Computed values

Compound	Space group	Functional	Result	measured
TiNbCu	P4/nmm, no. 129	r2SCAN	average volume per atom 15 Å^3/atom	-
Na₄SnO₄	P1̄, no. 2	PBE0	average volume per atom 15 Å^3/atom	volume = 15.05 Å³/atom (293 K, diffraction)
garnet-type Ca₃Ga₂Ge₃O₁₂	-	r2SCANh	average volume per atom 11 Å^3/atom	volume = 11.51 Å³/atom (300 K, diffraction)
BaCdGa₄O₈	Imm2, no. 44	r2SCANh	calculated direct band gap 3.93 eV; calculated band gap in the presence of spin-orbit coupling 3.89 eV; crystallographic density Dx 5.73 g/cm3; decomposition energy (negative if stable) 22 meV per atom	-